Calculated properties

FeNi9Zn2 (space group P4/mmm)
functional: DFT (r2SCAN)
density of states within about 0.4 eV of the Fermi level: 0.749 states/eV per atom
spin polarisation near the Fermi level: -51.70 %
largest spin moment on one atom: 3.122 μB

delafossite LaCuO2, (11-20) in-plane biaxial strain of +3%
functional: PET-MAD-S 1.6+D3(BJ) (machine-learned potential)
volume: 18 Å³ per atom
measured: unstrained LaCuO2 (R-3m): volume 18.10 Å³/atom (diffraction)

CoPdAs (space group F-43m)
functional: r2SCAN+rVV10
remark: doubtful: it includes the strain energy of another functional's geometry
energy relative to the P4/nmm structure: 241.2 meV/atom

WPtS3Se (space group P3m1)
functional: vdW-DF3-opt2
volume: 19 Å³ per atom

C32H22Br2O2 (space group P-1)
functional: rVV10
remark: without LO-TO splitting
top optical phonon: 3126 cm⁻¹

MgGa2SnN4 (space group Pmm2)
functional: HLE17
calculated band gap: 0.9 eV

Al6N5As (space group R3), +1% biaxial strain in the (0001) plane
functional: DFT (r2SCAN)
volume: 12 Å³ per atom

Sc2Cd (space group I4/mmm)
functional: DFT-PBEsol
volume: 22 Å³ per atom

Sn4S3Te (space group Amm2)
functional: DFT (r2SCAN)
lattice constant a: 4.164 Å
lattice constant b: 11.97 Å
lattice constant c: 8.729 Å
density: 5.332 g/cm³
mean distance to the nearest neighbour: 2.803 Å
shortest distance from S to its first shell of neighbours: 2.729 Å

Rh3Ni (space group P6_3/mmc), at a pressure of 8 GPa
functional: MS0
density of states within about 0.2 eV of the Fermi level: 0.985 states/eV per atom
spin polarisation near the Fermi level: -32.71 %
largest spin moment on one atom: 1.042 μB

SnH8 (space group I-4m2), at a pressure of 1 GPa
functional: rev-vdW-DF2
remark: doubtful
hole mass (harmonic mean over directions): 1.824 m_e

Mg4ZnSe5 (space group R-3m)
functional: DFT-PBEsol
volume: 20 Å³ per atom